Simulation summary

## ScNi2Si2 (Fmmm, no. 69)
DFT-r2SCAN results
electronic density of states near the Fermi level (within about 0.4 eV): 0.618 states/eV per atom

## In2NP (P-4m2)
DFT (LDA) results
cell volume per atom: 19.3 Å³ per atom

## wurtzite BP, -1% isotropic strain within the (0001) plane
GFN1-xTB (tight binding) results
frequency of the lowest Γ-point optical mode (negative values denote imaginary frequencies): 192.1 cm-1

## AgZnPS4 (I-4, no. 82)
DFT-PBEsol results
C13: 37.22 GPa
C33: 60.68 GPa
C44: 24.11 GPa
polycrystalline Poisson's ratio ν (Hill average): 0.310
polycrystalline longitudinal sound velocity: 4.175 km s⁻¹
shear sound speed (polycrystalline): 2.189 km s⁻¹

## ZrCu (P4/nmm, no. 129)
PW91+SOC results
electronic density of states near the Fermi level (within about 0.2 eV): 0.588 states/eV per atom
average band velocity magnitude at EF: 4.945 10⁵ m/s

## ZrGeSb (P4/nmm, no. 129), at the lattice parameters of TiGeSb
DFT-r2SCAN results
electronic density of states near the Fermi level (within about 0.2 eV): 0.277 states/eV per atom
free-carrier plasma energy averaged over all directions: 4.754 eV
intraband plasma energy for polarisation parallel to the basal plane: 5.550 eV
bare c-axis plasma frequency ωp,c: 2.493 eV
orientation-averaged ρλ product: 17.39 10⁻¹⁶ Ω m²
basal-plane ρλ: 12.79 10⁻¹⁶ Ω m²

## LaCu2 (P6/mmm, no. 191), under an applied pressure of 10 GPa
DFT (LDA) results
electronic density of states near the Fermi level (within about 0.2 eV): 0.625 states/eV per atom
average band velocity magnitude at EF: 5.153 10⁵ m/s

## LaLuO3 (P-6m2, no. 187)
DFT (LDA) results
calculated band gap Eg: 1.67 eV
experiment: LaLuO3 (Pnma): optical gap = 5.6 eV (at an unstated temperature, on a single crystal)

## ceria (CeO2) (Fm-3m, no. 225), -2% isotropic strain within the (001) plane
SevenNet-0 (machine-learned potential) results
cell volume per atom: 13.3 Å³ per atom
experiment: unstrained CeO2 (Fm-3m): volume = 13.19 Å³/atom (295 K, diffraction)

## antifluorite Li2Te
DFT-r2SCAN results
calculated min. direct gap: 3.809 eV

## rock salt SnAs
DFT-PBE results
compression modulus: 65 GPa

## HfSiC2 (P3m1, no. 156)
optB88-vdW results
remark: without LO-TO splitting
top zone-centre optical mode: 764 cm-1

## MgZnO2 (P-4m2, no. 115), +0.8% isotropic strain within the (100) plane
PBEsol on HSE06 bands with spin–orbit coupling results
300 K electron mobility averaged over x, y and z: 196.0 cm²/(V s)
average electron mobility in the strained plane at 300 K: 199.8 cm²/(V s)
300 K electron mobility, perpendicular to the plane of strain: 188.5 cm²/(V s)

## zinc blende ZnO, +0.75% isotropic strain within the (001) plane
r2SCAN+rVV10 results
calculated band gap Eg: 1.04 eV
experiment: unstrained ZnO (zinc blende, F-43m): band gap = 3.27 eV

## B1 BaTe, -2% isotropic strain within the (110) plane
HSE06@PBE results
calculated band gap Eg: 2.05 eV

## B2 AuZn, uniaxial strain ∥ [111]: -0.5%
DFT-PBEsol results
electronic density of states near the Fermi level (within about 0.2 eV): 0.233 states/eV per atom
average band velocity magnitude at EF: 15.21 10⁵ m/s
free-carrier plasma energy averaged over all directions: 9.506 eV
intraband plasma energy for polarisation parallel to the basal plane: 9.484 eV
bare c-axis plasma frequency ωp,c: 9.551 eV
orientation-averaged ρλ product: 8.095 10⁻¹⁶ Ω m²

## TiMoN2 (Imm2, no. 44)
DFT-r2SCAN results
cell volume per atom: 9.8 Å³ per atom

## NbSiAs (P4/nmm, no. 129), under an applied pressure of 2 GPa
DFT-r2SCAN results
cell volume per atom: 16.0 Å³ per atom
experiment: NbSiAs (P4/nmm) at ambient pressure: volume = 16.04 Å³/atom (diffraction)

## Mg2Si (Fm-3m, no. 225), -2.25% isotropic strain within the (001) plane
B3LYP results
calculated min. direct gap: 3.101 eV
experiment: unstrained Mg2Si (fluorite, Fm-3m): smallest direct gap = 2.1 eV (Γ15 to Γ1 transition, from optical spectra)

## purple gold (AuAl2), +1% isotropic strain within the (001) plane
DFT-PBEsol results
density ρ: 7.649 g/cm³
mean NN distance: 2.606 Å
shortest Al–X distance (X in the first shell): 2.606 Å
maximum distance from Al to its first-shell neighbors: 2.606 Å
ε⊥ (normal to the (001) plane): -1.257 %
experiment: unstrained AuAl2 (fcc, Fm-3m): density = 7.71 g/cm³ (X-ray density from lattice constant)

## InAlN2 (R-3m, no. 166), strained +1.12% in shear between [1-100] and [0001]
DFT-PBEsol results
remark: doubtful
electron effective mass m*: 0.33 m0

## GaBP2 (P3m1, no. 156), +3.6% isotropic strain within the (0001) plane
DFT (LDA) results
remark: doubtful
electron effective mass m*: 0.36 m0

## ScPt (R-3m, no. 166)
DFT (LDA) results
electronic density of states near the Fermi level (within about 0.4 eV): 0.644 states/eV per atom

## Ti2RuAl (P4/mmm)
DFT-PBEsol results
C13: 142.5 GPa
C33: 179.5 GPa
C44: 77.05 GPa
polycrystalline Poisson's ratio ν (Hill average): 0.352
polycrystalline longitudinal sound velocity: 6.083 km s⁻¹
shear sound speed (polycrystalline): 2.907 km s⁻¹